Simulation summary

DFT (r2SCAN) gives a neutral native copper interstitial (Cu_{i}) in Sc4ZrCu (P4/mmm) (24-atom cell) a mean density of states in a window of roughly ±0.4 eV centred on E_F of 1.140 states/eV per atom.
DFT (r2SCAN) gives GdCd2(11-20) surface (P6/mmm) (7.4 Å film) a WF of 4.0 eV.
DFT (r2SCAN) predicts that Ti4In3(0001) surface (P63/m) (11.8 Å film) has an average nearest-neighbor distance of 2.842 Å, a film thickness (nucleus to nucleus) of 9.923 Å and a minimum interatomic distance of 2.788 Å.
AM05 gives a neutral Mn vacancy in YMnC2 (P63/mmc) (32-atom cell) a mean density of states in a window of roughly ±0.4 eV centred on E_F of 0.485 states/eV per atom, a degree of spin polarisation around E_F of -2.97 %, a total magnetization of the cell of 14.73 μB and a maximum local spin moment of 2.318 μB.
hybrid DFT (HSE06) gives SrTeSe (Cc) (remark: doubtful: it includes the strain energy of another functional's geometry) a SrSe2–SrTe2 mixing energy (C2/c endmembers as reference) of 19.95 meV/atom.
optB86b-vdW gives a neutral platinum vacancy defect (v_{Pt}) in Ca2PtPdSn4 (Amm2) (32-atom cell, from the pure elements) (remark: doubtful: it includes the strain energy of another functional's geometry) an E_form of 1.9 eV.
When Ag2HgI4 (I-4) is measured, the band gap is 2.45 eV (nanostructure, diffuse reflectance). HSE12s predicts that the (101) surface of Ag2HgI4 (I-42m) (22.6 Å film) has a calculated VBM–CBM gap of 2.6 eV.
DFT (LDA) predicts that the (010) surface of CuNiSbS3 (P212121) (11.1 Å film) (remark: doubtful: the gap is so narrow that the bands may be crossed or inverted) has a calculated VBM–CBM gap of 0.1 eV.